Simulation summary

We ran HSE06@PBE on InS2Tl-II in R-3m (+6.75% shear strain between [0001] and [11-20]) and found that its calculated band-gap energy is 0.9 eV. Measurements on unstrained InS2Tl (C2/c) find a band gap of 2.2 eV (indirect). We ran HSE06@PBE on CdPbS2 (cadmium lead sulfide) in P-4m2 (on the lattice of CdHgS2) and found that its calculated band-gap energy is 1.0 eV. We ran optB86b-vdW on layered perovskite O4Sr2V (-0.75% biaxial strain in the (110) plane) and found that its calculated band-gap energy is 0.0 eV. As measured, O4Sr2V (I4/mmm) has a band gap of 0.2 eV (film, optical conductivity). We ran GW (G0W0 from PBE) on B1 FNa and found that its calculated band-gap energy is 10.9 eV. Measurements on it find a band gap of 11.5 eV (approximate value). When the Fe-Pt-Ni compound FePt2Ni9 in Cmmm (+1.5% biaxial strain in the (001) plane) is calculated with DFT (PBE), the calculated band-gap energy is 0.0 eV. When rhombohedral Sb2Se3 in R-3m is calculated with r2SCAN+rVV10 (remark: doubtful: the gap is so narrow that the bands may be crossed or inverted), the calculated band-gap energy is 0.1 eV. As measured, Sb2Se3 (orthorhombic, Pnma) has a band gap of 1.2 eV (0 K, approximate). We ran GW (G0W0 from PBE) on zinc-blende GaAs in F-43m (+1% biaxial strain in the (110) plane) and found that its calculated band-gap energy is 1.1 eV. Measurements on unstrained GaAs (F-43m) find a band gap of 1.35 eV (direct). We ran DFT (PBEsol) on RbLiTa2O6 (rubidium lithium tantalum oxide) in R3 (on the lattice of KLiTa2O6) and found that its calculated band-gap energy is 2.8 eV. When h-ScN in P63/mmc is calculated with PBEsol0, the calculated band-gap energy is 2.2 eV. Experimentally, ScN (Fm-3m) has a band gap of 0.9 eV. When rock salt NTi (+2.4% biaxial strain in the (111) plane) is calculated with DFT (PBEsol), the calculated band-gap energy is 0.0 eV. In experiments on unstrained NTi (rock-salt (B1), Fm-3m), the band gap is 0 eV (a metal, no gap). When the Li-Co-Zn-In compound Li4CoZnIn2 in R3m (+1.6% biaxial strain in the (10-10) plane) is calculated with DFT (r2SCAN), the calculated band-gap energy is 0.0 eV. We ran DFT-LDA on RuNiSnSi (ruthenium nickel tin silicide) in Pmn2_1 (+0.8% biaxial strain in the (100) plane) and found that its calculated band-gap energy is 0.0 eV. We ran PBE+D3(BJ) on NbWMoS6 in Cm and found that its calculated band-gap energy is 0.0 eV. We ran mBJ on ordered In0.25Ga0.75N in P3m1 (-3% uniaxial strain along [0001]) and found that its calculated band-gap energy is 2.0 eV. In the lab, In0.25Ga0.75N (alloy, P63mc) shows a band gap of 2.55 eV (film, 105 nm, 295 K, optical transmission). We ran HSE06@PBE on Pb2Se4Si in P2_1/c and found that its calculated band-gap energy is 2.4 eV. We ran PW91 on an atomically thin sheet of INTa and found that its calculated band-gap energy is 0.0 eV. We ran DFT (PBEsol) on CsCu2I3 (cesium copper iodide) in Cmcm (+2.25% biaxial strain in the (010) plane, other dimensions held) and found that its calculated band-gap energy is 2.1 eV. We ran DFT (PBE) on Cd2AlNbS6 in R3 (+1.5% biaxial strain in the (11-20) plane) and found that its calculated band-gap energy is 1.0 eV. When BN in F-43m is calculated with WC, the calculated band-gap energy is 4.4 eV. As measured, it has a band gap of 6.4 eV (zincblende, 300 K, indirect). When NbS7SeTa3 in P3m1 (-3% biaxial strain in the (0001) plane) is calculated with DFT-LDA, the calculated band-gap energy is 0.0 eV. We ran DFT-LDA on B2InLiSi2 in P-3m1 (at 3 GPa) and found that its calculated band-gap energy is 0.0 eV. We ran AM05 on LuYAl2O6 (lutetium yttrium aluminum oxide) in P4/mmm and found that its calculated band-gap energy is 2.9 eV. When ordered W0.25Mo0.75O3 in Pm (+2.4% uniaxial strain along [100], other dimensions held) is calculated with HSE06@PBE, the calculated band-gap energy is 3.4 eV. When Ge2S2Sc2Te3 in Cm (at 3 GPa) is calculated with DFT (r2SCAN), the calculated band-gap energy is 0.6 eV. When Mg2Mn4S5Se in P3m1 is calculated with DFT (PBE) (remark: doubtful), the calculated band-gap energy is 0.3 eV. We ran DFT-LDA on Sr2HfPbO6 (strontium hafnium lead oxide) in Amm2 and found that its calculated band-gap energy is 1.1 eV. When Li3VO4 in Pmn21 (+1.5% biaxial strain in the (001) plane, other dimensions held) is calculated with r2SCANh, the calculated band-gap energy is 5.3 eV. Experiment gives unstrained Li3VO4 (Pmn21) an optical gap of 3.87 eV (single crystal, UV-visible transmission edge). When ordered Sn0.5Si0.5O2 in Cmmm (-3% biaxial strain in the (001) plane) is calculated with DFT (PBEsol), the calculated band-gap energy is 2.6 eV. We ran DFT-LDA on Sr2SnPbO6 in I4/m and found that its calculated band-gap energy is 0.8 eV. We ran hybrid DFT (HSE06) on ordered TiS1.5Se0.5 in P3m1 and found that its calculated band-gap energy is 0.0 eV. When TlAl2CP in P4mm is calculated with DFT (PBE) (remark: doubtful: the gap is so narrow that the bands may be crossed or inverted), the calculated band-gap energy is 0.1 eV. We ran HSE06@PBE on orthorhombic ZnGeN2 in Pna21 and found that its calculated band-gap energy is 3.3 eV. As measured, ZnGeN2 (Pna21) has a band gap of 3.2 eV.